Calculations on tetragonal K2CaCdSb2 [No. 115] (uniaxially strained by +2.4% along [100]) with DFT-r2SCAN yield an E_strain of 2.604 meV per atom and a σ (uniaxial, tension positive) of 0.990 GPa.
With PET-OMAD-S (machine-learned potential), we obtain for monoclinic Be2SnGeBi2As2 [No. 5] a G_Hill of 27.64 GPa, an E_VRH of 70.89 GPa, a ν_VRH of 0.282, a longitudinal sound velocity vl (polycrystalline) of 3.732 km s⁻¹, a speed of sound (shear waves, polycrystal) of 2.055 km s⁻¹ and a Debye characteristic temperature from elastic data of 234.3 K.
Calculations on tetragonal LaSc2Mg3 [No. 123] with PET-OMat-S (machine-learned potential) (remark: doubtful: it relaxed to a cell whose proportions differ from the given one's by over 8%) yield a ΔEf of 0.0 eV per atom.
Calculations on cubic CaInF6 [No. 225] with DFT-HSE06 (remark: without LO-TO splitting) yield a highest-frequency Γ mode without LO–TO splitting of 536 1/cm.
With DFT-PBEsol, we obtain for rhombohedral TlSe3Cl [No. 160] a mean atomic volume of 30 A^3/atom.
Calculations on GaAl3N4 [P3m1] (+1.5% uniaxial strain along [0001]) with DFT-HSE06 yield a theoretical band gap Eg of 4.6 eV. Experimentally, Al0.75Ga0.25N (alloy, wurtzite, P63mc) has a band gap of 5.25 eV (film, 300 K, deep-UV photoluminescence).
Calculations on tetragonal Ti4WCu3 [No. 123] with DFT-HSE06 yield a net magnetization of 0.4 μB/atom.
Calculations on post-perovskite calcium tin oxide (uniaxially strained by +2% along [100]) with r2SCAN0 yield a theoretical smallest valence-to-conduction band gap at the same k-point of 5.267 eV.
Calculations on monoclinic Sr2Ir2ZnCd3 [No. 6] with DFT-PBEsol yield a longitudinal sound velocity vl (polycrystalline) of 3.220 km s⁻¹, a speed of sound (shear waves, polycrystal) of 1.627 km s⁻¹ and a Debye characteristic temperature from elastic data of 188.6 K.
Calculations on cubic BaLaSn2O6 [No. 225] with DFT-HSE06 yield a mean atomic volume of 14 A^3/atom.
Calculations on orthorhombic K2PtP2 [No. 63] with WC yield a theoretical band gap Eg of 0.6 eV.
With DFT-PBEsol, we obtain for tetragonal Mg6NiPtPd4 [No. 139] a ΔEf of -0.6 eV per atom.
With r2SCAN+rVV10, we obtain for monoclinic CoC2N2S2 [No. 12] (pressurized to 1.5 GPa) a length of lattice vector a of 10.48 angstrom, a lattice parameter b of 3.615 angstrom, a unit cell dimension c of 5.835 angstrom, a mass density of 2.721 g/cm³, a nearest-neighbor distance averaged over all atoms of 1.415 angstrom and a smallest first-neighbour distance of sulfur of 1.638 angstrom. Experimentally, CoC2N2S2 (C2/m) at ambient pressure has a density of 1.955 g/cm³. Experimentally, CoC2N2S2 (C2/m) has a = 10.612, b = 3.709, c = 6.14 Å (1.5 K, neutron powder diffraction, on the paper's own axes).
With DFT-r2SCAN, we obtain for tetragonal TiNbRu2 [No. 123] (sheared by +3.6% between the [100] and [001] axes) a mean density of states in a window of roughly ±0.2 eV centred on EF of 0.947 states/eV per atom, an average band velocity magnitude at EF of 3.336 10⁵ m/s, an E_strain of 5.415 meV per atom and a σ_shear of 3.125 GPa.
Calculations on AuIn2 [Fm-3m] (+0.8% uniaxial strain along [111]) with PET-OMAD-S (machine-learned potential) (remark: without LO-TO splitting) yield a highest-frequency Γ mode without LO–TO splitting of 117 1/cm.
With vdW-DF, we obtain for tetragonal CaCdO2 [No. 123] a mean atomic volume of 14 A^3/atom.
With SevenNet-0 (machine-learned potential), we obtain for triclinic TaCo2 [No. 2] a highest Γ-point phonon frequency of the simulation cell of 217.7 1/cm.
With DFT-r2SCAN, we obtain for hexagonal SrPt2Zn3 [No. 191] a ΔEf of -0.7 eV per atom.
Calculations on tetragonal Ir5Ru3 [No. 123] with BEEF-vdW (remark: doubtful) yield a mean density of states in a window of roughly ±0.2 eV centred on EF of 0.976 states/eV per atom.
Calculations on Ir4NiPd3Si4 [I-42m] with DFT-PBEsol yield a B0 of 222 GPa.
With DFT (LDA), we obtain for cubic NaSrHgBi [No. 216] a ΔEf of -0.7 eV per atom.
Calculations on rhombohedral Li3MoO3F3 [No. 146] (biaxially strained by -2% in the (0001) plane) with PET-MAD-S 1.6+D3(BJ) (machine-learned potential) yield an E_strain of 3.955 meV per atom and a half-trace of the in-plane stress tensor (compression negative) of -3.318 GPa.
With optB86b-vdW, we obtain for trigonal Ga3AsSb2 [No. 156] a mean density of states in a window of roughly ±0.2 eV centred on EF of 0.040 states/eV per atom.
Calculations on tetragonal HfTiZnGa [No. 119] with DFT-HSE06 yield a mean atomic volume of 17 A^3/atom.